Computed values

| Formula | Symmetry | System | Functional | Result | experiment |
|---|---|---|---|---|---|
| SiAs4Te7 | P-3m1 | - | HSE06 | calculated least direct gap 0.26 eV; calculated band gap with spin-orbit coupling 0.00 eV | - |
| Ca4Li2Si4O13 | P-1 | - | HSE06 | calculated least direct gap 6.10 eV | - |
| In2AsSe | P-3m1 | no spin | r2SCAN+rVV10 | calculated least direct gap 0.08 eV | - |
| Sr3P14 | P2_1/c | - | HSE06 | calculated least direct gap 2.58 eV | - |
| Ba3Si4P6 | P21/m | - | HSE06 | calculated least direct gap 1.08 eV | - |
| ScBiSe3 | P2_1/m | - | HSE06 | calculated least direct gap 1.83 eV; calculated band gap with spin-orbit coupling 0.75 eV | - |
| CdRb2GeTe4 | I-42m | - | HSE06 | calculated least direct gap 1.56 eV; calculated band gap with spin-orbit coupling 1.04 eV | - |
| ZrTeSe | P3m1 | - | HSE06 | calculated least direct gap 0.95 eV; calculated band gap with spin-orbit coupling 0.00 eV | - |
| RuSe2 | Pa-3 | - | r2SCANh | calculated least direct gap 1.47 eV; density 8.17 g/cm³ | density = 8.25 g/cm³ (pyrite) |
| alpha-Li2O | - | - | HSE06 | calculated least direct gap 7.22 eV | - |
| ZnBa2N2 | I4/mmm | - | HSE06 | calculated least direct gap 1.34 eV; calculated band gap with spin-orbit coupling 1.21 eV | - |
| geikielite (TiMgO3) | - | - | HSE06 | calculated least direct gap 5.33 eV | band gap = 3.7 eV (298 K) |
| Bi2GeTe4 | R-3m | - | HSE06 | calculated least direct gap 1.03 eV | band gap = 0.2 eV (0 K) |
| Sr4Sn3O10 | Cmce | - | r2SCANh | calculated least direct gap 4.44 eV; density 5.722 g/cm³; energy above competing phases 143 meV/atom | - |
| MnMgNa2O4 | P2/m | - | r2SCAN+U | calculated least direct gap 2.24 eV | - |
| Li2TeS3 | P21/c | - | HSE06 | calculated least direct gap 1.84 eV; calculated band gap with spin-orbit coupling 1.78 eV | band gap = 1.95 eV (powder, diffuse reflectance) |
| 15R-ZnS | R3m | - | HSE06+D3 | calculated least direct gap 3.51 eV; density 4.20 g/cm³; energy above competing phases -539 meV/atom | ZnS (phase not stated): density = 4.102 g/cm³; ZnS (sphalerite, F-43m): band gap = 3.54 eV (298 K) |
| MnO2 | I4/m | - | HSE06 | calculated least direct gap 3.15 eV; density 4.34 g/cm³; energy above competing phases -40 meV/atom | density = 4.21 g/cm³ (α); MnO2 (pyrolusite, P42/mnm): band gap = 0.25 eV |
| AlGaTe3 | Cc | - | HSE06 | calculated least direct gap 1.84 eV; calculated band gap with spin-orbit coupling 1.22 eV | - |
| CdCuF4 | I4/mcm | - | HSE06 | calculated least direct gap 5.49 eV | - |
| cubic perovskite CuLaO3 | - | - | r2SCAN+U | calculated least direct gap 1.04 eV | - |
| SrZn2N2 | P-3m1 | - | HSE06 | calculated least direct gap 1.65 eV; density 6.09 g/cm³; energy above competing phases 5 meV/atom | band gap = 1.6 eV (powder) |
| wurtz-stannite MgCu2SiS4 | - | - | HSE06 | calculated least direct gap 3.06 eV; density 3.37 g/cm³; energy above competing phases -26 meV/atom | optical gap = 3.2 eV (at an unstated temperature, by diffuse reflectance), density = 3.392 g/cm³ (orthorhombic, from X-ray cell) |
| Ga2O3 | Cc | - | HSE06 | calculated least direct gap 3.92 eV | Ga2O3 (β, C2/m): smallest direct gap = 4.9 eV (ARPES) |
| α-CrSr2O4 | - | - | r2SCAN+U | calculated least direct gap 0.67 eV; calculated band gap with spin-orbit coupling 0.61 eV | CrSr2O4 (I4/mmm): band gap = 0.3 eV (film, in-plane optical conductivity) |
| AlHg2AgTe4 | I-4 | - | HSE06 | calculated least direct gap 0.92 eV; calculated band gap with spin-orbit coupling 0.65 eV | - |
| Gd2HgO4 | P-3m1 | - | HSE06 | calculated least direct gap 3.97 eV; density 8.28 g/cm³; energy above competing phases -40 meV/atom | - |
| RuCa2H4 | Cmcm | - | HSE06 | calculated least direct gap 1.36 eV | - |
| Cu2SiSe3 | Cc | - | HSE06 | calculated least direct gap 1.45 eV | - |
| MgHgSn2P4 | I-4 | - | HSE06 | calculated least direct gap 1.32 eV; density 4.85 g/cm³; energy above competing phases 31 meV/atom | - |
| ZnAgPS4 | Pna2_1 | - | HSE06 | calculated least direct gap 3.48 eV; density 3.69 g/cm³; energy above competing phases 5 meV/atom | optical gap = 2.76 eV (at an unstated temperature), density = 3.829 g/cm³ (orthorhombic, calculated from X-ray cell) |
| CuCsO | Cmcm | - | HSE06 | calculated least direct gap 2.27 eV | - |